DFT results

| compound | symmetry | case | theory | computed band gap [eV] | experiment |
|---|---|---|---|---|---|
| GaSe | P-6m2 | 2D sheet, 1 monolayer | HSE06@PBE | 2.83 | GaSe (P-6m2): optical gap = 2.4 eV (film, 2 layers, photoluminescence) |
| rock-salt KCl | Fm-3m | - | r2SCAN | 5.96 | band gap = 8.4 eV (direct) |
| LaYTa2O8 | Cm | - | PBEsol | 3.64 | - |
| BaSrCuO3(0 1 0) surface | Imm2 | 8.0 Å thick film | LDA | 0.76 | - |
| ZrTiO4 | I41/a | - | HSE06 | 4.80 | ZrTiO4 (alloy, Pbcn): band gap = 3.65 eV (diffuse reflectance at room temperature) |
| ScAlCl6 | R-3 | - | PBE | 3.00 | - |
| wurtzite AlN(10-10) surface | - | 8.1 Å thick film | LDA | 2.66 | bulk AlN (wurtzite, P63mc): band gap = 6.28 eV (300 K) |
| geikielite (MgTiO3) | - | (0001) surface, 4.6 Å thick film | PBEsol | 3.50 | bulk MgTiO3 (geikielite, R-3): band gap = 3.7 eV |
| Ti3Zr3N4 | Cm | - | LAK | 0.00 | - |
| HfZrTi2O8 | P2 | - | r2SCANh | 4.14 | - |
| InGa2As3 | Imm2 | - | HSE06@PBE | 0.96 | - |
| ZnSiO3(1 0 0) surface | C2/m | 10.0 Å thick film | PBE | 1.55 | - |
| Ga3Al2P5(0 1 0) surface | Cm | 3.8 Å thick film | LDA | 1.87 | - |
| PbSnS2 | Amm2 | - | rev-vdW-DF2 | 0.58 | PbSnS2 (Pnma): optical gap = 1.05 eV |
| α-cristobalite GeO2 | P41212 | - | HSE06@PBE | 5.30 | GeO2 (rutile, P42/mnm): band gap = 4.68 eV |
| Sc4AlInN6 | Pm | - | WC | 0.85 | - |
| MgScGaO4 | R3m | - | HSE06 | 4.98 | - |
| Ni2In3 | - | (0001) surface slab, thickness of about 10 Å, with substitution of the outermost In by Ga | PBEsol | 0.00 | - |
| α-SnO | - | 2D sheet, 1 monolayer | LDA | 2.97 | SnO (P4/nmm): optical gap = 4.2 eV (nanostructure, 1 layer, electron energy-loss onset) |
| NiAl3 | Pnma | (010) surface, 11.0 Å film | optB88-vdW | 0.00 | bulk NiAl3 (Pnma): band gap = 0 eV (metallic, no gap) |
| zinc-blende AlAs(1 1 0) surface | - | 18.2 Å thick film | SCAN | 1.25 | bulk AlAs (F-43m): band gap = 2.16 eV |
| TiNbSi2 | Immm | (100) surface, 7.1 Å film | PBE | 0.00 | - |
| In6Te3SeS2 | - | 2D sheet | r2SCAN+D3(BJ) | 1.79 | - |
| zinc-blende HgSe | F-43m | (110) surface, 8.7 Å film | HSE06 | 1.31 | bulk HgSe (F-43m): band gap = 0.0 eV (zero-gap material) |
| Ga2AsN | Cm | - | mBJ | 1.37 | - |
| Li2ScAg2(1 1 0) surface | C2/m | 3.5 Å thick film | PBE | 0.00 | - |
| wurtzite CdS(10-10) surface | - | 14.3 Å thick film | r2SCAN | 1.78 | bulk CdS (P63mc): band gap = 2.4 eV (bulk) |
| Ga4AlP2As3 | R3m | - | optB88-vdW | 0.81 | - |
| hexagonal GaTe | P63/mmc | sheet, 2 layers | PBE+D3 | 0.82 | GaTe (P63/mmc): smallest direct gap = 1.45 eV (film, optical transmission) |
| KSb | P21/c | - | HSE06@PBE | 1.06 | band gap = 0.9 eV |
| InSc2AlO6 | Cm | - | PBE | 3.16 | - |
| In2GaAl9N12 | P31m | - | HSE06@PBE | 3.30 | - |